Calculated properties

SnGeSe2 [C2/m] was studied in PET-OMAD-S (machine-learned potential), where its volume equals 24 Å³/atom.
Within PBEsol, full-Heusler DyPbPd2 is found to have a lattice constant a of 6.782 Å, a density of 12.40 g/cm³ and a mean distance to the nearest neighbour of 2.937 Å. When it is measured, a = 6.76 Å (powder X-ray diffraction).
DyHO2 [P21/m, monoclinic] was studied in OFR2, where its largest spin moment on one atom equals 4.808 μB. Experimentally, it has an ordered moment of 9.4 μB (monoclinic, for Dy, 4.2 K).
Within PET-OMat-S+D3(BJ) (machine-learned potential), Zn4SnTe4Se [Cm] is found to have a formation energy of -0.3 eV/atom.
Within SevenNet-l3i5 (machine-learned potential), Fe3Pd5Pt2 [P4/mmm, tetragonal] is found to have an elastic constant C44 of 89.50 GPa, a Poisson's ratio (Hill average) of 0.352, a longitudinal speed of sound in a polycrystal of 4.746 km/s, a transverse speed of sound in a polycrystal of 2.268 km/s and an elastic Debye temperature of 310.1 K.
Se6TiVZr [Cm, monoclinic] was studied in r2SCAN+D3(BJ), where its density of states within about 0.2 eV of the Fermi level equals 0.392 states/eV per atom, its spin polarisation near the Fermi level equals 65.61 % and its largest spin moment on one atom equals 1.423 μB.
NbCo4Ti5 [P4/mmm] was studied in TPSS, where its density of states within about 0.2 eV of the Fermi level equals 0.780 states/eV per atom, its spin polarisation near the Fermi level equals 35.37 % and its largest spin moment on one atom equals 1.133 μB.
Within AM05+SOC, Fe2IrCo2NiGa2 [P-4m2] is found to have a density of states within about 0.2 eV of the Fermi level of 0.640 states/eV per atom, a largest spin moment on one atom of 2.754 μB and a largest orbital moment on one atom, in size of 0.083 μB.